We ran HSE06 on Hf_Mo (next to 2 Mo and 6 V) in V3Mo4 (R-3, #148) (1/16 substitution) and found that its density of states within about 0.4 eV of the Fermi energy is 0.627 states/eV per atom. We ran HSE06 on Fe_Si (6-fold site) in Pt2Si3 (P63/mmc, #194) (4.17% Fe-doped) and found that its density of states within about 0.4 eV of the Fermi energy is 0.221 states/eV per atom, its spin polarization ratio near the Fermi energy is 4.75 %, its total spin moment per cell is 3.565 μB and its maximum site-projected spin moment is 3.555 μB. When Ni_Zn (6-fold site) in Au6Zn8Sn (R-3, #148) (1/16 substitution) is calculated with vdW-DF, the density of states within about 0.4 eV of the Fermi energy is 0.315 states/eV per atom. We ran r²SCAN on Zn substituting for Pd in SrPdAg4 (P-6m2) (1 in 6) (remark: doubtful) and found that its density of states within about 0.4 eV of the Fermi energy is 0.339 states/eV per atom. We ran PBEsol on Sc4P3S (Cmmm, #65) and found that its density of states within about 0.4 eV of the Fermi energy is 0.240 states/eV per atom. When Pd substituting for Au (site 2 of 4) in Au9AgIn2 (P4/mmm) (1 in 18) is calculated with r²SCAN, the density of states within about 0.4 eV of the Fermi energy is 0.296 states/eV per atom. We ran HSE06 on Hf_Ti (site 2 of 3) in Ti5Al2N3 (R-3m, #166) (1/20 substitution) and found that its density of states within about 0.4 eV of the Fermi energy is 0.350 states/eV per atom. We ran rev-vdW-DF2 on Vac_Sr^{×} in ordered Sr0.5Ca0.5Ni2Sn (P-6m2, #187) (32-atom supercell) and found that its density of states within about 0.4 eV of the Fermi energy is 0.682 states/eV per atom. We ran LDA on MgCd2Y3PtCu2 (Amm2) and found that its density of states within about 0.4 eV of the Fermi energy is 0.826 states/eV per atom. We ran HSE12s on Hf3Pd3Zn2 (P63/mcm) and found that its density of states within about 0.4 eV of the Fermi energy is 0.535 states/eV per atom. When Zn substituting for Ni in Mg2Ni3As (R-3m) (1 in 12) is calculated with LDA, the density of states within about 0.4 eV of the Fermi energy is 0.503 states/eV per atom. We ran HSE06 on zinc-blende gallium bismuthide and found that its density of states within about 0.4 eV of the Fermi energy is 0.053 states/eV per atom. We ran PBEsol on ordered Sn0.2Ge0.6Si0.2 (Cm, #8) (remark: doubtful: it relaxed to a cell whose proportions differ from the given one's by over 8%) and found that its density of states within about 0.4 eV of the Fermi energy is 0.080 states/eV per atom. When Bi_Se in Y4SiAs2Se (I-4m2, #119) (1/8 substitution) is calculated with PBEsol, the density of states within about 0.4 eV of the Fermi energy is 0.247 states/eV per atom. When CaY3Bi4 (P2/c, #13) is calculated with HSEsol, the density of states within about 0.4 eV of the Fermi energy is 0.339 states/eV per atom. We ran r²SCAN+D3(BJ)-ATM on Cl_O (next to 6 Cd) in ordered Cd0.8Hg0.2O (C2/m, #12) (1/15 substitution) and found that its density of states within about 0.4 eV of the Fermi energy is 0.045 states/eV per atom. We ran optPBE-vdW on MnGa4 (R-3m, #166) and found that its density of states within about 0.4 eV of the Fermi energy is 0.399 states/eV per atom and its maximum site-projected spin moment is 1.040 μB. In experiments on MnGa4 (Im-3m), the ordered moment is 0.8 μB (for Mn, at 1.5 K, by neutron powder diffraction, on a polycrystal). When Vac_Zn^{×} (12-fold site) in Au2Zn2Al (P2/c, #13) (30-atom supercell) is calculated with PBEsol, the density of states within about 0.4 eV of the Fermi energy is 0.315 states/eV per atom. We ran HSE06 on MgZn2-type KNa2 and found that its density of states within about 0.4 eV of the Fermi energy is 0.504 states/eV per atom. When Vac_Pt^{×} in PtAlO4 (I41md, #109) (24-atom supercell) is calculated with r²SCAN, the density of states within about 0.4 eV of the Fermi energy is 0.627 states/eV per atom. We ran HISS on a neutral Ti-on-Au antisite in Ti6PtAu (Pm-3) (32-atom cell) and found that its density of states within about 0.4 eV of the Fermi energy is 0.764 states/eV per atom. When Pb substituting for Fe in Co2FeSi (Fm-3m) (1 in 8) is calculated with r²SCAN, the density of states within about 0.4 eV of the Fermi energy is 0.314 states/eV per atom, the total spin moment per cell is 43.99 μB and the maximum site-projected spin moment is 3.104 μB. We ran HSE06 on Mn substituting for Mo in Nb3Mo2 (I4/mmm) (1 in 10) and found that its density of states within about 0.4 eV of the Fermi energy is 0.632 states/eV per atom. We ran optB88-vdW on Al substituting for Zn in LaZnC (C2/m) (1 in 8) and found that its density of states within about 0.4 eV of the Fermi energy is 0.668 states/eV per atom.